DFT results

1. CaCl2-type calcium bromide (space group Pnnm): PBEsol formation energy -2.0 eV/atom; vs measured: formation enthalpy = -682.8 kJ/mol
2. chalcopyrite cadmium silicon arsenide: AM05 formation energy -0.1 eV/atom; vs measured: formation enthalpy = -74.5 kJ/mol
3. Ca5B3O9F (space group Cm): rev-vdW-DF2 formation energy -3.2 eV/atom
4. Ru4CeSb12 (space group Im-3): revPBE+D3 formation energy -0.4 eV/atom
5. mercury chromium sulfide (HgCr2S4) (space group Fd-3m): revPBE formation energy -0.5 eV/atom
6. CoSc2 (space group I4/mcm): r²SCAN formation energy -0.1 eV/atom; vs measured: formation enthalpy = -80.2 kJ/mol (give or take 0.02, by direct synthesis calorimetry)
7. LiF (space group Fm-3m): r2SCAN+D3 formation energy -3.2 eV/atom; vs measured: formation enthalpy = -146.3 kcal/mol, or -3.172 eV/atom (rock-salt)
8. orthopyroxene-type manganese metagermanate: revPBE formation energy -1.4 eV/atom
9. PbCu2O2 (space group C2/c): SCAN formation energy -0.8 eV/atom
10. Y3Sc2Al3O12 garnet: revTPSS formation energy -3.5 eV/atom
11. lead tetraborate (PbB4O7) (space group Pmn2_1): PBE formation energy -2.2 eV/atom; vs measured: formation enthalpy = -2858 kJ/mol (298 K)
12. calciotantite (Ta4CaO11): vdW-DF-cx formation energy -3.1 eV/atom
13. cobalt phosphorus trisulfide (CoPS3) (space group C2/m): revPBE (remark: it relaxed far from the starting structure) formation energy -0.2 eV/atom
14. GdScO3 (space group Pnma): rev-vdW-DF2 formation energy -3.7 eV/atom
15. BiNbO4 (space group Pnna): revPBE+D3 formation energy -2.0 eV/atom
16. Sc2Al (space group P63/mmc): PET-OMATPES (a learned potential that was trained on r2SCAN), at its own relaxed structure and not DFT's formation energy -0.4 eV/atom